| compound | space group | case | theory | remark | result | lab value |
|---|---|---|---|---|---|---|
| antifluorite potassium selenide | - | - | PBEsol | doubtful | hole eff. mass (directional harmonic avg.) 2.850 m₀ | - |
| ordered In₀.₇₅Ga₀.₂₅Te₀.₅Se₀.₅ | P3m1, trigonal | +2.4% biaxial strain in the (0001) plane, other dimensions held | LDA | - | computed min. direct gap 0.383 eV | - |
| hafnium germanate | P4̄2₁m, tetragonal | - | PBEsol | - | static εr 24 | - |
| Ni₃SeO₆ | R3, rhombohedral | - | LDA | not the ground state; doubtful: it includes the strain energy of another functional's geometry | formation energy per atom -0.8 eV per atom | - |
| Ru₅Si₃ | Pbam, orthorhombic | +1.6% biaxial strain in the (001) plane | PBEsol | - | unit cell dimension a 5.291 Å; cell parameter along the b axis 9.925 Å; unit cell dimension c 3.957 Å; calculated density 9.424 g/cm³; mean distance to the closest neighbouring atom 2.426 Å; shortest Si–neighbor distance in the first coordination shell 2.395 Å | - |
| magnesium oxide | P4₂/mnm, tetragonal | - | rSCAN | - | energy difference ΔE with respect to the wurtzite phase 25.62 meV per atom | - |
| Cs₂MnSe₂ | Ibam, orthorhombic | on the lattice of Cs2MnTe2 | r²SCAN | - | net spin moment 1.0 μB/atom | - |
| rock-salt InN | Fm-3m | +1.6% biaxial strain in the (001) plane | MACE-MPA-0 (machine-learned potential) | without LO-TO splitting | highest phonon wavenumber at q = 0 (without LO–TO splitting) 269 cm⁻¹ | InN (F-43m): highest zone-centre phonon = 457 cm⁻¹ (film, Raman scattering) |
| wurtzite Si₀.₅Ge₀.₅ | P6₃mc, hexagonal | - | r²SCAN | - | computed band gap 0.7 eV | Si0.5Ge0.5 (alloy, amorphous): optical gap = 1.43 eV (film, hydrogenated a-Si,Ge:H, about 50 at.% Ge, magnetron sputtered, Tauc plot) |
| Nb₂Ru₃Co₃ | P4̄m2, tetragonal | +1% uniaxial strain along [100] | PBEsol | - | computed band gap 0.0 eV | - |
| LiCoOSe | R3m, rhombohedral | at 4.5 GPa | PBEsol | - | V/N 11 Å³ per atom | - |
| PbSi₂Ge₃ | C222, orthorhombic | +1.5% biaxial strain in the (010) plane | PBE | - | DOS within ~0.4 eV of EF 0.094 states/eV per atom; strain energy per atom 3.302 meV per atom; avg. in-plane stress (+ = tension) 1.405 GPa | - |
| ordered TaW₁.₅Mo₀.₅C₃ | Cm, monoclinic | - | PET-OMat-S (machine-learned potential) | without LO-TO splitting | highest phonon wavenumber at q = 0 (without LO–TO splitting) 648 cm⁻¹ | - |
| BaPbTi₂O₆ | Amm2, orthorhombic | +1.6% uniaxial strain along [001] | MACE-MPA-0 (machine-learned potential) | - | strain energy per atom 1.078 meV per atom; uniaxial tensile stress (negative in compression) 1.550 GPa | - |
| Ba3Ti2SnO9 | Cmmm | - | PBE | - | formation energy per atom -2.8 eV per atom | - |
| ordered Hf₀.₂₅Ti₀.₇₅O₂ | Cm, monoclinic | - | HSE06 | - | computed min. direct gap 4.109 eV | - |